First-principles data

compound	symmetry	system	theory	average volume per atom [Å³ per atom]	lab value
paraelectric LiNbO₃	No. 167	-	SevenNet-0 (machine-learned potential)	11.2	volume 10.29 Å³/atom (diffraction)
wurtzite AlN	-	-	DFT-r2SCAN	10.4	volume 10.43 Å³/atom (diffraction)
LaFe₃Sn₂	No. 191	biaxial ε∥ = +1.6%, (0001) plane	DFT-PBE	20.0	-
Au₂In	No. 194	10 GPa	PET-OMat-S (machine-learned potential)	18.1	-
CdSiN₂	No. 160	biaxial ε∥ = +1%, (0001) plane	DFT-PBEsol	12.3	-
NaLiSe₂	No. 156	-	DFT (LDA)	20.9	-
Ni₄SiGe₃	No. 6	+1% strain applied along the [100] axis	DFT-PBE	13.4	-
La₂ZnSnO₆	No. 123	-	DFT-PBEsol	12.9	-
AgCuHg	No. 74	-	PW91	17.3	-
CaAl2ZrO6	P4/mmm	-	DFT (LDA)	9.5	-
Ru2Pd3Si10	I4/mmm	-	DFT (LDA)	15.2	-
In₂PSb	No. 115	-	PBE+D3(BJ)	29.8	-
Si₂GeSn	No. 115	biaxial ε∥ = -2%, (001) plane	PET-MAD-S 1.6 (machine-learned potential)	23.8	-
WAl2B2	Imm2	-	DFT-PBEsol	12.4	-
Pb₂Cd	No. 139	-	MACE-MPA-0 (machine-learned potential)	29.1	-
Ti2NbMoC4	P2/m	-	DFT-PBE	10.5	-